With PET-MAD-S 1.6 (machine-learned potential), we obtain for RhRu3 in Pm-3m, cubic (+1% biaxial strain in the (110) plane) (remark: without LO-TO splitting) a highest-frequency Γ mode without LO–TO splitting of 180 1/cm.

Calculations on Sc2AlN3 in Immm with DFT (LDA) yield a volume of 10.0 Å3/atom.

Calculations on As2B4NP in Pmm2, orthorhombic with PBE+D3(BJ) yield a unit-cell edge length a of 3.126 angstrom, a b lattice parameter of 6.915 angstrom, a length of lattice vector c of 5.461 angstrom, a theoretical density of 3.349 g/cm^3 and an avg. NN distance r_NN of 1.727 angstrom.

With PBE+D4, we obtain for GaIn2Sb3 in P3m1, trigonal (remark: doubtful) a DOS within ~0.2 eV of E_F of 0.033 states/eV per atom.

With PET-OMat-S (machine-learned potential), we obtain for Sn4S5Se3 in Cm (-3.6% uniaxial strain along [010], other dimensions held) an E_strain of 8.107 meV atom⁻¹ and a stress along the uniaxial loading direction (positive for tension) of -2.998 GPa.

With DFT-PBE, we obtain for Fe2MnNi6Pt3 in Pmm2, orthorhombic a total magnetic moment per atom of 1.19 μB per atom.

With DFT (r2SCAN), we obtain for ordered InP0.5Sb0.5 in P-4m2, tetragonal (on the lattice of In2PAs) a lowest q = 0 optical phonon frequency ν_opt (minus sign if imaginary) of 31.51 1/cm.

Calculations on Fe3P4Pt3Sc in Amm2, orthorhombic (spins ferromagnetic) with DFT-PBE yield a total magnetic moment per atom of 0.17 μB per atom.

Calculations on ordered Ge0.4Si0.6 in R-3m, rhombohedral with DFT-PBE yield a unit-cell edge length a of 3.943 angstrom, a length of lattice vector c of 48.29 angstrom, a theoretical density of 3.518 g/cm^3, an avg. NN distance r_NN of 2.401 angstrom, a shortest Si–X distance (X in the first shell) of 2.372 angstrom and a longest center-to-vertex distance in the Si coordination polyhedron of 2.423 angstrom.

With DFT-PBEsol, we obtain for orthorhombic tridymite (silica) in C222_1, orthorhombic (-1.6% biaxial strain in the (100) plane) a longest center-to-vertex distance in the Si coordination polyhedron of 1.623 angstrom and an ε_⊥ (normal to the (100) plane) of -0.825 %.

With DFT-PBEsol, we obtain for GeNiSiTa in Pmn2_1, orthorhombic a formation enthalpy of -0.23 eV/atom.

Calculations on Cd6SSe2Te3 in Cm, monoclinic (-2.25% biaxial strain in the (001) plane) with PET-OMAD-S (machine-learned potential) yield a volume of 29.9 Å3/atom.

Experimentally, GeSe2 (amorphous) has a shear modulus of 11 GPa and a Young's modulus of 27.5 GPa. With DFT-PBE, we obtain for GeSe2 in I-42d a Hill shear modulus of 10.34 GPa, an E_Hill of 25.23 GPa, a stiffness matrix element C11 of 28.46 GPa, a stiffness matrix element C12 of -0.55 GPa and a stiffness matrix element C13 of 14.78 GPa.

With DFT (LDA), we obtain for NaYGe2O6 in P4/mmm a computed band gap E_g of 0.90 eV.

Calculations on a 2D slab of GeS (germanium monosulfide) (+1.6% uniaxial strain in its plane, at right angles to a shortest lattice vector) with WC yield a computed band gap E_g of 1.22 eV.

In experiments on W0.5Mo0.5SSe (alloy, P63/mmc), the optical gap is 1.74 eV (nanostructure, UV-Vis absorbance). Calculations on ordered W0.5Mo0.5SSe in P-6m2, hexagonal (+0.75% uniaxial strain along [1-100]) with PBE0 yield a computed band gap E_g of 2.02 eV.

Calculations on MgNiO6Ti2 in R3, rhombohedral (+2% biaxial strain in the (0001) plane) with SevenNet-l3i5+D3(BJ) (machine-learned potential) yield a volume of 10.5 Å3/atom.

Calculations on Hf2N (dihafnium nitride) in P4_2/mnm, tetragonal (at 16 GPa) with DFT (LDA) yield a computed band gap E_g of 0.00 eV.

Calculations on FeNi2O3 in P-3m1, trigonal (+1.6% biaxial strain in the (10-10) plane, other dimensions held) with DFT-PBEsol (remark: not the ground state) yield an avg. NN distance r_NN of 2.089 angstrom, a shortest O–X distance (X in the first shell) of 2.072 angstrom and a longest center-to-vertex distance in the O coordination polyhedron of 2.136 angstrom.

Calculations on a 2D slab of GeSb2SeTe3 with hybrid DFT (HSE06) yield a computed minimum direct band gap of 0.734 eV.

With SevenNet-0 (machine-learned potential), we obtain for BaHgBi in P63/mmc (at 1 GPa) (remark: doubtful: it relaxed to a cell whose proportions differ from the given one's by over 8%) a volume of 35.8 Å3/atom.

Calculations on Ge2Lu2O5 in P-3m1, trigonal (at 8 GPa) with DFT (LDA) yield a computed band gap E_g of 0.54 eV.

With PET-OMat-S (machine-learned potential), we obtain for fluorite-type PtSn2 in Fm-3m (-1.6% biaxial strain in the (001) plane) (remark: without LO-TO splitting) a highest-frequency Γ mode without LO–TO splitting of 139 1/cm.

Calculations on CGe3 in P3m1, trigonal with rev-vdW-DF2 yield a DOS within ~0.2 eV of E_F of 0.111 states/eV per atom.

Calculations on HfO7SnSr3 in I4mm, tetragonal (+2.25% biaxial strain in the (001) plane, other dimensions held) with DFT-PBEsol yield a direction-averaged hole mass m_h (harmonic mean) of 1.348 m₀, an E_strain of 13.65 meV atom⁻¹ and an average in-plane normal stress (+ tensile, − compressive) of 6.685 GPa.

With DFT-PBEsol, we obtain for ordered Sn0.2Si0.3Ge0.5 in I-4m2, tetragonal (-1.2% biaxial strain in the (001) plane) an average in-plane normal stress (+ tensile, − compressive) of -1.485 GPa.

With DFT-PBE, we obtain for MoN3W2 in I4/mmm, tetragonal (at 2 GPa) a volume of 10.3 Å3/atom.

Calculations on Ta3Al3C5 in P63/mmc with SevenNet-0 (machine-learned potential) yield a Hill shear modulus of 98.11 GPa, an E_Hill of 254.5 GPa, a stiffness matrix element C11 of 367.1 GPa, a stiffness matrix element C12 of 176.4 GPa, a stiffness matrix element C13 of 132.5 GPa and a stiffness matrix element C33 of 289.2 GPa.

Calculations on Zn4SnSeTe4 in P4mm with DFT-PBE yield a unit-cell edge length a of 3.939 angstrom, a length of lattice vector c of 18.41 angstrom, a theoretical density of 5.638 g/cm^3 and an avg. NN distance r_NN of 2.819 angstrom.

Calculations on a 2D slab of ordered BaSn0.5Ge0.5S2 with DFT (LDA) (remark: doubtful) yield an electron affinity (EA) of 2.51 eV.

Calculations on Al2C6Cr3Ta5 in P3m1, trigonal (+3% biaxial strain in the (0001) plane) with DFT-PBE yield an average in-plane normal stress (+ tensile, − compressive) of 10.38 GPa.

Calculations on AgPt in Pm, monoclinic (on the lattice of AuAg) with RPBE yield a computed band gap E_g of 0.00 eV.